First-principles data

optPBE-vdW run on RuIn3 (P42/mnm), +1% equibiaxial strain in (110) finished: V/N = 23.7 A^3/atom
DFT (LDA) run on CaMoS4 (I41/a) finished: direction-averaged hole mass mh (harmonic mean) = 0.990 m₀, Hill-averaged shear modulus GH = 13.99 GPa, Hill-averaged Young's modulus = 38.36 GPa, elastic constant C11 = 76.82 GPa, elastic constant C12 = 40.04 GPa
DFT-PBEsol run on Cs3KRb2Au3F3 (Cm) (remark: doubtful) finished: direction-averaged hole mass mh (harmonic mean) = 1.046 m₀
DFT (r2SCAN) run on Ta2Nb7 (C2/m), +2% biaxial (100) strain at constant perpendicular cell length finished: avg. NN distance rNN = 2.852 Å, shortest bond length from Nb to its first coordination sphere = 2.829 Å, longest Nb–neighbour distance in the first coordination sphere = 3.389 Å
BEEF-vdW run on Ca2ZnTe2S (Immm) (remark: without LO-TO splitting) finished: highest Γ-point phonon frequency = 245 cm-1
hybrid DFT (HSE06) run on In4GaPAs4 (Imm2), -1.6% uniaxial strain along [010] finished: theoretical minimum direct band gap = 0.601 eV, strain energy = 1.973 meV per atom, axial stress under uniaxial loading (tensile positive) = -1.483 GPa
hybrid DFT (HSE06) run on sodium metagallate (NaGaO2) (R-3m), +3% biaxial (0001) strain at constant perpendicular cell length finished: theoretical Eg = 4.48 eV
HSE12 run on LaCu4 (I4/mmm) finished: V/N = 17.5 A^3/atom; vs lab value: LaCu4 (I-4m2): volume 16.92 Å³/atom (diffraction)